[WC] cubic Laves phase CaPt₂: cell volume per atom = 18.4 Å^3/atom
[r²SCAN] LaNbO4 (P-4m2) (remark: doubtful: it includes the strain energy of another functional's geometry): E_form = -3.04 eV/atom
[r²SCAN] NiSi (Pmmn), -2.25% uniaxial strain along [100], other dimensions held (remark: without LO-TO splitting): highest-frequency Γ mode without LO–TO splitting = 428 cm^-1 [measured: NiSi (Pnma): highest zone-centre phonon 398 cm⁻¹ (film, Raman scattering at room temperature)]
[PBE] NaTi₄BiO₈ (#160): electronic density of states near the Fermi level (within about 0.4 eV) = 0.386 states/eV per atom, spin polarization near the Fermi level = 16.24 %, maximum atom-resolved spin moment = 0.514 Bohr magnetons